Calculated properties

We ran HSE03 on Br substituting for Cl in Y2H2ClI3 (P3m1) (1 in 4) and found that its calculated widest band gap in the vicinity of the Fermi level is 3.695 eV and its calculated ε(lowest unoccupied) − ε(highest occupied) is 3.695 eV. When Cl_F in HgGeF6 (R-3) (on 1 of 24 sublattice sites) is calculated with r2SCANh, the calculated widest band gap in the vicinity of the Fermi level is 3.792 eV and the calculated ε(lowest unoccupied) − ε(highest occupied) is 3.792 eV. When F_O (site 5 of 5) in NaTePO5 (P-1) (on 1 of 20 sublattice sites) is calculated with r2SCAN0 (remark: doubtful), the calculated widest band gap in the vicinity of the Fermi level is 2.665 eV. Experiment gives undoped NaTePO5 (P-1) a band gap of 3.83 eV (powder, 298 K, UV-vis-NIR diffuse reflectance). We ran r2SCAN+D4 on AgCNS (Pnnm) and found that its calculated widest band gap in the vicinity of the Fermi level is 2.791 eV and its calculated ε(lowest unoccupied) − ε(highest occupied) is 2.791 eV. In experiments on AgCNS (C2/c), the band gap is 3.4 eV (powder, nanostructure, diffuse reflectance). When Zn substituting for Cd in MgCdSe2 (Pmc21) (1 in 8) is calculated with HSE06 hybrid DFT, the calculated widest band gap in the vicinity of the Fermi level is 2.586 eV and the calculated ε(lowest unoccupied) − ε(highest occupied) is 2.586 eV. We ran HISS on BGO (Bi4Ge3O12) and found that its calculated widest band gap in the vicinity of the Fermi level is 5.775 eV and its calculated ε(lowest unoccupied) − ε(highest occupied) is 5.775 eV. In the lab, it shows a band gap of 4.1 eV (eulytite, 298 K, approximate value). We ran PBEsol+D3(BJ) on neutral H_i in SrBeAsH (P4/nmm) (32-site supercell) and found that its calculated widest band gap in the vicinity of the Fermi level is 0.930 eV and its calculated ε(lowest unoccupied) − ε(highest occupied) is 0.000 eV. When neutral V_Sb in RbK2SbBr6 (R3) (40-site supercell) is calculated with r2SCAN+D3(BJ), the calculated widest band gap in the vicinity of the Fermi level is 2.542 eV and the calculated ε(lowest unoccupied) − ε(highest occupied) is 0.780 eV.